Simulation summary

CaSn4Te5 [I4/mmm] by Boltzmann equation in r2SCAN+rVV10 -> proportion of κL due to wave-like phonon tunnelling at room temperature (Boltzmann equation, r2SCAN) 19.38 %, max-to-min anisotropy ratio of the phonon thermal conductivity at room temperature from r²SCAN BTE calculations 2.06, lowest directional κL at room temperature (r2SCAN, phonon BTE) 0.84 W/m·K, mean ratio of phonon line width to phonon frequency at room temperature (DFT-BTE, r2SCAN) 6.56 %, directionally averaged lattice thermal conductivity κL at room temperature from the r2SCAN phonon BTE 1.43 W/m·K
potassium nitrate phase II by HSE06+D3 -> cell volume per atom 15.4 Å3/atom [measured: volume 15.96 Å³/atom (298 K, diffraction)]
In6TeO12 [R-3] by strained cells' levels (r2SCAN, without spin-orbit coupling) -> electron DP constant 7.1 eV
Sn2Te3 [R-3m] by optB86b-vdW -> density ρ 6.53 g/cm^3, decomposition energy (negative if stable) 30 meV atom⁻¹, electronic DOS g(EF) 0.49 per eV per atom
LaPaS4 [R-3m] by r2SCAN's bands fitted to HSE06's (with spin-orbit coupling) -> E_CBM − E_VBM of the bands used (HSE06+SOC) 2.47 eV
Cu2Sc2Zn15 [R-3m] by anisotropic Eliashberg theory in r2SCAN -> anisotropic Eliashberg Tc with the r2SCAN functional (incl. SOC correction, if any) 0.5 K
CaZn2O3 [Cmc21] by r2SCAN -> lattice thermal conductivity along the a axis at room temperature from the Boltzmann transport equation with r2SCAN 7.25 W/m·K, BTE-calculated b-direction phonon thermal conductivity κph at room temperature in r2SCAN 8.62 W/m·K, lattice thermal conductivity κL in the c direction at room temperature from the phonon BTE with the r2SCAN functional 10.70 W/m·K, phonon mean free path at 50% cumulative lattice thermal conductivity at room temperature (BTE, r2SCAN) 16.4 nm, mean κ_lat at room temperature with no phonon–isotope scattering (r2SCAN phonon BTE) 9.07 W/m·K, r2SCAN BTE 4ph share of heat-carrying phonon scattering at room temperature 11.9 %
rock-salt calcium telluride [Fm-3m] by PBE0 -> total (electronic + ionic) dielectric constant 11.4
N2SSc3 [P63/mmc] by r2SCAN+rVV10 -> theoretical E_gap 0.00 eV
Ca2Bi10O17 [P1] by r2SCAN+rVV10 with the gap of HSE06, with independent particles -> film k at 633 nm 0.00, 633 nm refractive index (RI) of the film 2.39
CHf5Sn3(10-10) slab [P63/mcm] by r2SCAN -> surface energy σ 1.45 J m-2
N2OS3 [Cc] by BSE on r2SCAN -> O K-edge linear dichroism 3.40 Mb, BSE depth of the lowest-energy O K-edge XAS peak below the CBM 2.3 eV
As4Sr3 [Fdd2] by HSE06 -> lattice thermal conductivity along the a axis at room temperature from the Boltzmann transport equation with HSE06 1.56 W/m·K, lattice thermal conductivity κb at room temperature from HSE06 BTE calculations 1.43 W/m·K, κL,c (300 K, BTE, HSE06) 1.46 W/m·K, mean free path above which phonons carry half of the heat at room temperature (Boltzmann transport, HSE06) 26.4 nm, average isotopically pure lattice thermal conductivity at room temperature (BTE, HSE06) 1.48 W/m·K, fraction of the scattering of heat-carrying phonons arising from four-phonon (4ph) processes in an HSE06 Boltzmann transport calculation at room temperature 5.2 %
BiMg2Na3O6 [C2/m] by r2SCAN+rVV10 -> cell volume per atom 11.4 Å3/atom
Y6Pt2C [C2/m], temperature: 300 by Boltzmann equation in the hybrid HSE06 (remark: without scattering by electrons or spins, k-mesh untested; metallic, and in good metals electrons carry most of the heat; the lattice part leaves out scattering by electrons, so may be too high) -> orientation-averaged phonon thermal conductivity at room temperature calculated with the HSE06 hybrid functional 2.06 W/m·K, HSE06 Boltzmann-transport lattice thermal conductivity κl along the poorest-conducting direction at room temperature 1.74 W/m·K, lattice thermal conductivity anisotropy ratio κ_max/κ_min at room temperature (BTE, HSE06) 1.43
AgIn5Se8 [P-42m], temperature: 300 by HSE06 -> κL,c (300 K, BTE, HSE06) 1.47 W/m·K
Mg6SSe5 [C2/m] by Boltzmann equation in r2SCAN -> max-to-min anisotropy ratio of the phonon thermal conductivity at room temperature from r²SCAN BTE calculations 1.22, lowest directional κL at room temperature (r2SCAN) 4.69 W/m·K, mean ratio of phonon line width to phonon frequency at room temperature (DFT-BTE, r2SCAN) 3.18 %, directionally averaged lattice thermal conductivity κL at room temperature from the r2SCAN phonon BTE 5.13 W/m·K
Ba2NiZn [Amm2] by r2SCAN+rVV10 -> bulk modulus B 15 GPa
MnMoTeO6 [P21212] by r2SCAN+U+rVV10 (remark: without LO-TO splitting) -> highest optical phonon frequency at Γ 971 1/cm
O3TiTl2 [Pnma] by HSE06 -> theoretical E_gap 2.82 eV
Ca3PbS4 [R-3m] by r2SCAN+rVV10 -> density ρ 3.99 g/cm^3, decomposition energy (negative if stable) 13 meV atom⁻¹, E_coh per atom 4.77 eV/atom
wurtzite-stannite copper cadmium germanium sulfide by HSE06 -> theoretical E_gap 1.68 eV [measured: band gap 2.05 eV (orthorhombic wurtzite-like, quoted from earlier experiment)]
CsHoTe2(0001) slab [P63/mmc] by r2SCAN+rVV10 (remark: may be polar) -> surface energy σ 0.96 J m-2
chalcopyrite silver aluminum telluride by HSE06 -> theoretical E_gap 2.12 eV [measured: band gap 2.35 eV]
Ge4Hf3Sc2(010) slab [Pnma] by r2SCAN -> surface energy σ 1.36 J m-2
stannite CdCu2SnTe4 by r2SCAN+rVV10 -> net magnetization 0.00 μB/atom
DySbTe3 [R3m] by r2SCAN -> r2SCAN electron-phonon coupling constant λ at a doping of 0.05 electrons per atom 0.80, logarithmic moment ω_log of the r2SCAN Eliashberg spectral function at a doping level of 0.05 e⁻/atom 8.7 meV, superconducting critical temperature Tc at an electron doping of 0.05 per atom (anisotropic theory, r2SCAN) 5.3 K, r2SCAN superconducting Tc for n-type doping of 0.05 electrons/atom 4.6 K
KSbS2 [C2/c] by r2SCAN, on the structure from HSE06+D3 -> high-frequency dielectric constant calculated with r2SCAN 5.60
AuIrTi6(100) slab [Pm-3] by r2SCAN -> surface energy σ 2.16 J m-2
Zn2VO4 [Imma] by r2SCAN+U -> min. optical phonon freq. 87 1/cm
Sr4CaO5 [I4/m] by Boltzmann equation in r2SCAN -> max-to-min anisotropy ratio of the phonon thermal conductivity at room temperature from r²SCAN BTE calculations 1.03, lowest directional κL at room temperature (r2SCAN, phonon BTE) 6.40 W/m·K, r2SCAN average phonon linewidth-to-frequency ratio at room temperature 3.6 %, directionally averaged lattice thermal conductivity κL at room temperature from the r2SCAN phonon BTE 6.47 W/m·K
Li2TiO3 (lithium metatitanate) [C2/m] by r2SCAN -> bulk modulus B 120 GPa